First-principles data

| Crystal | Space group | System | observed | Method | Atomic volume [A^3/atom] |
|---|---|---|---|---|---|
| Co₄Mn₂NbTi | P4/mmm, no. 123 | - | - | r2SCAN meta-GGA | 12.9 |
| La4CON2 | I4/mmm | - | - | DFT (PBEsol) | 18.3 |
| LuGdO₃ | Ibca, no. 73 | - | - | r2SCAN meta-GGA | 14.8 |
| Ni₂FeMnB₄ | Pmm2, no. 25 | - | - | r2SCAN meta-GGA | 8.1 |
| In₃Ag₂AsS₄ | Cmc2₁, no. 36 | - | - | r2SCAN meta-GGA | 25.4 |
| Ru₂NbTi | Cmmm, no. 65 | - | - | r2SCAN meta-GGA | 15.1 |
| TiAl₂O₅ | Cm, no. 8 | - | - | HSE06 hybrid DFT | 9.8 |
| PdNi₂Fe | P4/mmm, no. 123 | - | - | r2SCAN meta-GGA | 12.1 |
| Ti₂MgN₃ | P-3m1, no. 164 | - | - | r2SCAN meta-GGA | 9.6 |
| TaHfB₂N | R3m, no. 160 | - | - | r2SCAN meta-GGA | 10.1 |
| Sc₂S₃ | P6₃/m, no. 176 | - | - | r2SCAN meta-GGA | 24.3 |
| Sn₄CaTe₅ | I4/m, no. 87 | - | - | r2SCAN+rVV10 | 32.0 |
| AuAg₂K₂ | Immm, no. 71 | - | - | r2SCAN+rVV10 | 27.3 |
| SnO2 | Fd-3m | - | SnO2 (P42/mnm): volume 11.97 Å³/atom (diffraction) | r2SCAN+rVV10 | 28.6 |
| CoBe₂CuO₄ | R-3m, no. 166 | - | - | r2SCAN+U | 8.3 |
| TaW2ReS8 | Cmcm | - | - | HSE06+D3 | 16.9 |
| Cr₄C₃N | P-6m2, no. 187 | - | - | r2SCAN meta-GGA | 8.1 |
| V₅Ge₃ | P6₃/mcm, no. 193 | no spin | V5Ge3 (P63/mcm): volume 14.23 Å³/atom (diffraction) | r2SCAN meta-GGA | 13.8 |
| Fe₈MnZr₃ | R3m, no. 160 | - | - | r2SCAN meta-GGA | 14.3 |
| NiCoMn₂ | Fm-3m, no. 225 | - | - | r2SCAN meta-GGA | 12.0 |
| Be₁₂BC₅ | P4/mmm, no. 123 | - | - | r2SCAN meta-GGA | 6.9 |
| AlIr5V6O24 | Cmm2 | - | - | r2SCAN+U | 10.1 |
| VTaCu₂Ag₂Cs₂Te₈ | P2₁, no. 4 | - | - | r2SCAN+rVV10 | 32.7 |
| CuPb₄Se₄I | P3m1, no. 156 | - | - | HSEsol | 28.1 |
| TaNi₂Ho₃O₉ | P2₁/c, no. 14 | - | - | r2SCAN+U | 11.4 |
| AlZnON | R3m, no. 160 | - | - | r2SCAN meta-GGA | 10.9 |
| ScIn3Ga6O12N2 | P3m1 | - | - | r2SCAN meta-GGA | 11.4 |
| Ti₂O₃ | Pbcn, no. 60 | - | Ti2O3 (R-3c): volume 10.44 Å³/atom (diffraction) | r2SCAN+U | 10.4 |
| InScSeS | R3m, no. 160 | - | - | HSE06+D3 | 22.8 |
| Ta₂AgKSi₄O₁₄ | Pc, no. 7 | - | - | r2SCAN meta-GGA | 13.8 |
| PtBe4Al | P63mc | - | - | r2SCAN meta-GGA | 9.9 |
| Rh₆Mo₂ScLi₃ | Immm, no. 71 | - | - | rev-vdW-DF2 | 13.9 |